DFT (PBEsol) predicts that Ta2CrB2 (space group P4/mbm) has a calculated electronic band gap of 0.0 eV.

RPBE predicts that CdIn2GeAs4(102) surface (space group I-42m) has a RPBE adsorption energy of N of 1.99 eV.

r2SCAN+rVV10 gives Bi8MoSb3S16Br4 (space group P-1) a shear modulus of 27 GPa and a modulus of elasticity in tension of 67 GPa.

r2SCAN+D4 predicts that Bi(TeO3)I (space group P21/c) has a crystal density of 6.71 g/cm^3 and an energy above the convex hull of competing phases of -8 meV/atom.

r2SCAN+rVV10 gives ZnInAsTe (space group R3m) a Wulff shape flatness of 1, a weighted surface energy γ̄ (Wulff shape) of 0.577 J/m² and a Wulff shape sphericity Ψ of 0.91.

r2SCAN meta-GGA gives RuCuZn2 (space group P4/mmm) a V/N of 13 Å³/atom.

r2SCAN+rVV10 predicts that hafnium tritelluride (space group P21/m) has an incompressibility of 36 GPa. In experiments on it, the bulk modulus is 45.3 GPa (295 K, high-pressure synchrotron powder diffraction).

r2SCAN+rVV10 gives the (110) surface of KBi2 (space group Fd-3m) a γ_surf of 0.4 J/m².

r2SCAN meta-GGA gives TiGeO4 (space group P-421m) a stabilization energy due to electron self-trapping of 0.11 eV, a depth of the electron polaron state below the conduction band minimum of 0.71 eV and a depth of the small electron polaron state localised on titanium of 0.71 eV.

HSE06 hybrid DFT predicts that HgAu2SnTe3S (space group Cm) has a calculated Eg (direct) of 0.48 eV.

the study of a defect (r2SCAN, against HSE06's band edges, with one trapped carrier's self-interaction removed) gives Na at an interstitial site in orthorhombic scandium(III) molybdate a formation energy of the defect with the Fermi level at mid-gap, under growth conditions that favour it of -0.84 eV and a midgap interstitial formation energy E_form relative to the elemental phase of -3.15 eV.

r2SCAN meta-GGA gives a dilute solid solution of antimony in CrB-type YGe a Sb solution energy E_sol of -0.62 eV, an enthalpy of dissolution per Sb atom at saturation of 0.96 eV and a Sb-induced volume change per dopant atom of 9.2 Å³.

r2SCANh predicts that Bi8Ir7SbO32 (space group P1) has a calculated electronic band gap of 0.4 eV.

r2SCAN+rVV10 predicts that mercury(II) telluride(100) surface (space group F-43m) (slab: large) has an adsorption energy of COOH calculated with this run's functional of 0.58 eV, an adsorption energy of HCOO calculated with this run's functional of 0.37 eV and a ΔEad(COOH) − ΔEad(HCOO) (XC functional of this calculation) of 0.206 eV.

r2SCAN meta-GGA predicts that Ta4Ni9Cu3 (space group Pmm2) has a magnetic moment per atom of 0.0 μ_B/atom.

r2SCAN meta-GGA gives Sr4CoO6 (space group R-3c) a V/N of 14 Å³/atom.

r2SCAN+rVV10 gives Mg3ZnTe4 (space group P1) an E_form of -0.9 eV atom⁻¹.

r2SCAN meta-GGA predicts that NdGa3(20-21) surface (space group P63/mmc) has an E_vac − EF of 3.9 eV.

DFT (PBEsol) predicts that SrTi2Bi2O (space group P4/mmm) has a shear modulus of 15 GPa and a modulus of elasticity in tension of 43 GPa.

DFT (PBEsol) gives the (11-22) surface of Ti6CN (space group P-31c) a γ_surf of 2.3 J/m².

r2SCAN meta-GGA gives Dy3InN (space group Pm-3m) a shear modulus of 72 GPa and a modulus of elasticity in tension of 172 GPa.

r2SCAN meta-GGA predicts that Li2Mg3Si2 (space group P2/m) has a magnetic moment per atom of 0.0 μ_B/atom.

the study of adsorption in BEEF-vdW (on RPBE's structures) predicts that the (001) surface of Co5Al6 (space group Immm) has a standard deviation of the hydrogen adsorption energy over the BEEF-vdW ensemble of 0.08 eV, a standard deviation of the sulfur adsorption energy over the BEEF-vdW ensemble of 0.15 eV and a BEEF-vdW ensemble uncertainty in the adsorption energy difference between H and S of 0.13 eV.

r2SCAN meta-GGA predicts that TiV4W(40-1) surface (space group C2/m) has an E_vac − EF of 3.8 eV.

r2SCAN meta-GGA predicts that dirubidium tungstate (space group C2/m) has an E_form of -2.4 eV atom⁻¹.

r2SCAN meta-GGA gives Sc4HfN4 (space group I4/m) an A({001})/A_total from the Wulff construction of 30.7 %.

the study of doping limits (r2SCAN, against HSE06's band edges) predicts that NdMoBO6 (space group P21/c) has an n-type doping limit below the conduction band minimum of 0.72 eV.

DFT (PBEsol) gives Nb2MoB2 (space group P4/mbm) a weighted surface energy γ̄ (Wulff shape) of 3.48 J/m², an area fraction of the dominant facet family in the Wulff shape of 40 %, a Wulff shape flatness of 1.01, an elongation of the Wulff polyhedron of 1, a Wulff shape sphericity Ψ of 0.96 and a formation energy of a 5-nanometer particle of -0.381 eV atom⁻¹.

r2SCAN meta-GGA gives Sn6SiO8 (space group P21) a depth of the in-gap state of the self-trapped hole of 0.86 eV and a STH binding energy of 0.25 eV.

r2SCAN meta-GGA gives Hf2Be2Ga(211) surface (space group P4/mbm) an E_vac − EF of 4.2 eV.

r2SCAN meta-GGA gives Ti3Pd4 (space group Cmcm) (remark: the magnetic order is undecided) a largest site-resolved magnetic moment of 0.84 μB, a spontaneous magnetization of 0.00 T, a magnitude of the spin polarisation P at the Fermi energy of 0.00 % and an energy gain of the FM state over the most stable alternative spin configuration of -1 meV per magnetic atom.

r2SCAN meta-GGA predicts that BaMg9Rh2 (space group I41/amd) has an incompressibility of 46 GPa.